Computed values

Compound & Space group & System & Theory & Remark & Result & experiment \\
\hline
trigonal MgZnO₂ & P3m1, trigonal & (112̄0) facet, 6.5-Å-thick slab & DFT (r2SCAN) & - & valence band maximum below the vacuum level 5.90 eV & - \\
tetragonal InPS₄ & I4̄, tetragonal & neutral indium vacancy (VIn), calculated in a cell of 30 atoms & HSE06@PBE & - & calculated width of the largest electronic gap close to EF 1.226 eV; calculated energy gap between occupied and unoccupied states 0.864 eV; net μ_spin per cell 1 Bohr magnetons; highest spin magnetic moment among all atomic sites 0.203 Bohr magnetons & undoped InPS4 (I-4): band gap = 3.44 eV \\
tetragonal In₂AlAs₃ & I4̄m2, tetragonal & (100) facet, 4.3-Å-thick slab & DFT-PBE & - & conduction band minimum below the vacuum level 3.64 eV & - \\
trigonal LaYO₃ & P3m1, trigonal & (112̄0) facet, 7.6-Å-thick slab & DFT-PBE & - & valence band maximum below the vacuum level 4.12 eV & - \\
tetragonal In₃P₂As & I4̄m2, tetragonal & (100) facet, 8.5-Å-thick slab & HSE06@PBE & - & conduction band minimum below the vacuum level 3.86 eV & - \\
orthorhombic Cs₂S₃ & Cmc2₁, orthorhombic & (100) facet, 7.6-Å-thick slab & DFT-PBEsol & - & calculated direct band gap 1.719 eV & - \\
monoclinic BeCd₄Zn₃Te₈ & Pm, monoclinic & neutral cadmium vacancy (VCd) (site 4 of 4), calculated in a cell of 32 atoms & DFT (LDA) & - & mean outward relaxation of the nearest neighbours around the defect -0.288 angstrom; maximum displacement of a host atom from its unrelaxed position 0.358 angstrom & - \\
trigonal In₆SbAs₂P₃ & P31m, trigonal & substitutional iron on the indium site (FeIn) (next to 2 As, 1 P and 1 Sb), 1 of 18 replaced & WC & doubtful: the moment doesn't fit the electron count, so bands are partly filled on this k-mesh & net μ_spin per cell 4.737 Bohr magnetons; highest spin magnetic moment among all atomic sites 3.391 Bohr magnetons & - \\
rhombohedral Cd₂I₃Cl & R3̄m, rhombohedral & - & PBE0@PBE & - & calculated width of the largest electronic gap close to EF 3.572 eV; calculated energy gap between occupied and unoccupied states 3.572 eV & - \\
rutile-type IrO₂ & - & neutral oxygen vacancy (VO), Ir-rich limit, 24-atom supercell & DFT-PBEsol & - & E_f 2.25 eV & - \\
hexagonal ZrSSe & P6₃mc, hexagonal & 2D sheet, 4-layer slab & DFT-PBE & doubtful: the gap is so narrow that the bands may be crossed or inverted & calculated energy gap 0.09 eV & bulk ZrSSe (alloy, P-3m1): band gap = 1.32 eV (optical absorption) \\
tetragonal Heusler FeRh₂Sb & - & (100) facet, 8.1-Å-thick slab & revPBE & - & net magnetic moment μ 0.93 Bohr magnetons per atom & - \\